Computed values

We ran HSE06 on TlPaO3 [Pm-3m] and found that its V/N is 16.6 Å³/atom.
When SnBi4Sb4Se [I4] is calculated with r2SCAN+rVV10, the density is 8.02 g/cm^3, the energy above the lowest-energy combination of other phases is 39 meV atom⁻¹, the crystal binding energy relative to isolated atoms is 2.82 eV per atom and the total density of states (TDOS) at EF is 0.05 per eV per atom.
We ran Meep, on r2SCAN+rVV10 on Nb5SiSb2 [Cmcm] and found that its dense-line contrast of the mask is 93.8 % and its mask-induced best-focus difference between two pitches is 6.7 nm.
When Ti4NbC3N2 [Immm] is calculated with r2SCAN with the coupling to phonons, the linear specific heat coefficient γel (r2SCAN, incl. any SOC correction) is 12.97 mJ/(mol K²).
When CsCr3O8 [Pnma] is calculated with r2SCAN+U, with HSE06's ε∞, the highest Γ-point phonon frequency including LO–TO splitting is 1051 cm^-1 and the Δn(0) is 0.59.
We ran r2SCAN+rVV10 on ordered OsTe0.75Se1.25 [R3] and found that its density is 11.03 g/cm^3, its energy above the lowest-energy combination of other phases is 35 meV atom⁻¹ and its crystal binding energy relative to isolated atoms is 4.82 eV per atom.
When LiGa3 [P42/mnm] is calculated with PBEsol, the enthalpy of formation is 0.00 eV per atom.
We ran G0W0 from r2SCAN (with r2SCAN's spin-orbit coupling added) on Ge3SiO8 [Immm] and found that its computed Eg^dir (G0W0+SOC) is 5.31 eV and its computed Eg,dir − Eg (G0W0+SOC) is 0.00 eV.
When Li2O2 [Pnnm] is calculated with HSE06, the computed band gap is 5.26 eV. Experiment gives Li2O2 (P63/mmc) an optical gap of 3.0 eV (powder, 295 K, UV/Vis diffuse reflectance).
When Cu2ZnPdO4 [Cmmm] is calculated with r2SCAN+U, the net spin moment is 0.00 μB/atom.
We ran HSE06 on CsInSi7Te12 [P1] and found that its V/N is 47.1 Å³/atom.
When ordered Cd0.5Zn0.5Sb0.5As0.5 [P21/c] is calculated with HSE06, the computed direct band gap is 0.85 eV.